Calculated properties

Crystal & Symmetry & Case & Theory & Remark & Result & measured \\
\hline
fcc Pd & - & ε$_{biax}$ = -2% in the (001) plane & PW91 & - & DOS within ~0.2 eV of E$_{F}$ 2.154 states/eV per atom; mean carrier speed at the Fermi energy 2.804 10⁵ m/s; E$_{strained}$ − E$_{unstrained}$ 5.085 meV/atom; mean in-plane normal stress in the tension-positive convention -2.915 GPa & - \\
Pt2GeSi & P21 & on the lattice of Ni2GeSi & DFT (LDA) & - & DOS within ~0.2 eV of E$_{F}$ 0.274 states/eV per atom & - \\
SrBi$_{3}$ & Pm-3m, No. 221 & - & DFT (LDA) & doubtful & DOS within ~0.2 eV of E$_{F}$ 0.477 states/eV per atom; mean carrier speed at the Fermi energy 9.277 10⁵ m/s & - \\
FeS & P4/nmm & - & DFT-PBE & not the ground state & DOS within ~0.2 eV of E$_{F}$ 0.927 states/eV per atom; mean carrier speed at the Fermi energy 2.805 10⁵ m/s; spin polarisation in the vicinity of the Fermi level -42.13 %; largest local magnetic moment (spin contribution) 1.360 μB; directionally averaged bare plasma frequency 4.493 eV; intraband plasma energy for polarisation parallel to the basal plane 5.446 eV & FeS (P-62c): ordered moment 3.21 μB (for Fe) \\
Hf$_{2}$Ta$_{3}$C$_{5}$ & R-3m, No. 166 & - & r²SCAN+rVV10 & - & DOS within ~0.2 eV of E$_{F}$ 0.255 states/eV per atom & - \\
Ca$_{2}$Ge & P6$_{3}$/mmc, No. 194 & under 8 GPa & DFT (LDA) & - & DOS within ~0.2 eV of E$_{F}$ 0.083 states/eV per atom & - \\
NiAs & P63/mmc & on the lattice of MnAs & DFT-PBEsol & - & DOS within ~0.2 eV of E$_{F}$ 0.606 states/eV per atom; mean carrier speed at the Fermi energy 5.425 10⁵ m/s; largest local magnetic moment (spin contribution) 0.000 μB & - \\
Ag$_{2}$In$_{4}$Sn & I4mm, No. 107 & ε$_{biax}$ = +2.4% in the (100) plane & DFT (r2SCAN) & - & DOS within ~0.2 eV of E$_{F}$ 0.412 states/eV per atom & - \\
Mo$_{4}$N$_{3}$ & I4/mmm, No. 139 & - & DFT-PBEsol & - & DOS within ~0.2 eV of E$_{F}$ 0.877 states/eV per atom & - \\
CoPd$_{2}$Ni & Cmmm, No. 65 & - & DFT-PBE & - & DOS within ~0.2 eV of E$_{F}$ 1.447 states/eV per atom; mean carrier speed at the Fermi energy 2.433 10⁵ m/s; spin polarisation in the vicinity of the Fermi level -77.04 %; largest local magnetic moment (spin contribution) 1.971 μB; directionally averaged bare plasma frequency 5.960 eV; ρ × λ (directional average) 6.606 10⁻¹⁶ Ω m² & - \\
ZnSiBi$_{2}$ & I-42d, No. 122 & - & DFT-PBEsol & doubtful & DOS within ~0.2 eV of E$_{F}$ 0.057 states/eV per atom & - \\
NiAs-type VP & - & - & SCAN & - & DOS within ~0.2 eV of E$_{F}$ 0.556 states/eV per atom; mean carrier speed at the Fermi energy 2.669 10⁵ m/s & - \\
alpha-Sn & Fd-3m, No. 227 & uniaxial strain ∥ [001]: +1.6% & LDA (VWN)+SOC & - & DOS within ~0.2 eV of E$_{F}$ 0.108 states/eV per atom & - \\
Ca$_{2}$Hg$_{3}$Sn & R-3m, No. 166 & - & DFT-PBE & doubtful: the k-mesh, or the interpolation on it, may be too coarse & DOS within ~0.2 eV of E$_{F}$ 0.486 states/eV per atom & - \\
VAl$_{3}$ & I4/mmm, No. 139 & at the lattice parameters of TaAl$_{3}$ & DFT (r2SCAN) & - & DOS within ~0.2 eV of E$_{F}$ 0.173 states/eV per atom; mean carrier speed at the Fermi energy 2.167 10⁵ m/s & - \\
WTiSe$_{2}$Te$_{2}$ & P-6m2, No. 187 & - & DFT (LDA) & - & DOS within ~0.2 eV of E$_{F}$ 0.395 states/eV per atom & - \\